With SevenNet-0 (machine-learned potential), we obtain for Fe2CoNi (R-3m) an elastic constant C44 of 37.94 GPa, a Poisson's ratio (Hill average) of 0.359, a longitudinal speed of sound in a polycrystal of 5.224 km/s, a transverse speed of sound in a polycrystal of 2.447 km/s and an elastic Debye temperature of 365.5 K.
Calculations on an ultrathin sheet of Re1 S3 Se3 W2 with DFT (PBEsol) yield a formation energy of -0.55 eV per atom.
With DFT (PBE), we obtain for Sn$_2$GeS$_3$ (#164) a density of 4.831 g/cm³, a mean distance to the nearest neighbour of 2.834 Å, a lattice constant a of 4.033 Å, a lattice constant c of 9.911 Å and a mean distance from the S site to its 6 nearest neighbours of 2.857 Å.
With DFT-LDA, we obtain for AgTaO3 (Pm-3m) (-3% biaxial strain in the (001) plane) (remark: without LO-TO splitting) a highest zone-center phonon frequency of 739 cm⁻¹.
Calculations on PtCuAl (I4mm) with PET-OMat-S (machine-learned potential) yield a volume of 13.8 Å³ per atom.
With r2SCAN meta-GGA, we obtain for InAlAs2 (P3m1) a calculated band gap of 1.09 eV.
Calculations on TaTiHf$_2$Si$_4$ (#47) (at 12 GPa) with DFT (PBE) yield a calculated band gap of 0.00 eV.
With DFT (PBE), we obtain for tetragonal yttrium oxychloride (shear strain of +2.25% between the [001] and [100] directions) a static dielectric constant of 20.1.
Calculations on HfTiO$_4$ (hafnium titanate) (#14) with PET-MAD-S 1.6 (machine-learned potential) yield a volume of 11.4 Å³ per atom.
With DFT (PBEsol), we obtain for LaTiO2S (P4/mmm) a density of states within about 0.2 eV of the Fermi level of 0.373 states/eV per atom.
With MACE-MPA-0 (machine-learned potential), we obtain for Sn3ZnS4 (P3m1) (remark: without LO-TO splitting) a highest zone-center phonon frequency of 298 cm⁻¹.
Calculations on Y$_{10}$Ge$_3$Si$_3$ (#189) (uniaxial [0001] strain of -1.5%) with DFT (PBE) yield a mean transverse strain of 0.237 %.
With DFT (PBEsol), we obtain for Zr₂CaBaO₆ (Amm2) a formation energy of -3.31 eV per atom.
Calculations on NbTaN$_2$ (#5) (biaxial ε$_∥$ = -1%, (010) plane) with DFT (PBE) yield a longest distance from Ta to its first shell of neighbours of 2.168 Å and a strain normal to the (010) plane of 0.702 %.
With DFT (PBE), we obtain for La3YO6 (P3m1) (remark: doubtful) a mean electron effective mass of 1.62 electron masses.
With revPBE, we obtain for ScN (P63mc) (on the lattice of InN) a lowest optical phonon at the zone centre (negative if imaginary) of 167.3 cm⁻¹.
With SevenNet-l3i5 (machine-learned potential), we obtain for SrB$_{12}$Si (#123) an elastic constant C11 of 314.5 GPa, an elastic constant C12 of 49.81 GPa, an elastic constant C13 of 52.87 GPa, an elastic constant C33 of 339.3 GPa and an elastic constant C44 of -15.58 GPa.
Calculations on AlNiMnTa (#216) with SevenNet-0 (machine-learned potential) yield a lowest optical phonon at the zone centre (negative if imaginary) of 125.6 cm⁻¹.
With DFT (PBE), we obtain for Bi$_4$Nb$_3$Ta (#25) (at 1.5 GPa) a calculated band gap of 0.00 eV.
Calculations on Co$_2$SiGe (#26) (uniaxial [100] strain of -0.8%) with DFT (PBEsol) yield a density of states within about 0.2 eV of the Fermi level of 0.689 states/eV per atom.
Calculations on Co2FeZn (P4/mmm) with MACE-MPA-0 (machine-learned potential) yield a volume of 11.9 Å³ per atom.
Calculations on wurtzite lithium chloride (at 1 GPa) with PET-MAD-S 1.6 (machine-learned potential) yield a volume of 19.8 Å³ per atom. Experimentally, LiCl (Fm-3m) at ambient pressure has a volume of 17.00 Å³/atom (diffraction).
Calculations on Cd$_2$Hf$_3$Ca$_3$C$_2$ (#115) (biaxial ε$_∥$ = -1.5%, (001) plane) with DFT (PBEsol) (remark: doubtful: the average over energy may be far from the value at the Fermi level itself, and can even change the other way) yield a density of states within about 0.2 eV of the Fermi level of 0.828 states/eV per atom.
Calculations on Zn₃SSeTe (P3m1, no. 156) with HSE06 hybrid DFT yield a calculated smallest direct gap of 1.399 eV.